With PET-OMat-S (machine-learned potential), we obtain for hexagonal SrZrNi10 (P6/mmm) a lowest ω_opt(Γ) (< 0 if imaginary) of 82.38 1/cm. With GGA-PBEsol, we obtain for orthorhombic Sr3P4 (Fdd2) (+4.5% [001] uniaxial strain) a first-shell P bond distance (max.) of 2.293 Å and a mean ε_trans of -0.980 %. With HSE06@PBE, we obtain for orthorhombic cadmium metastannate (Pnma) (+0.75% [010] uniaxial strain) a theoretical min. direct gap of 2.461 eV. Experiment gives unstrained CdSnO3 (Pnma) an optical gap of 3.0 eV (at an unstated temperature). Calculations on rhombohedral lanthanum indate (R-3c) (-2% [0001] uniaxial strain) with GGA-PBEsol yield a strain-induced change in total energy of 2.767 meV per atom and an axial stress under uniaxial loading (tensile positive) of -3.170 GPa.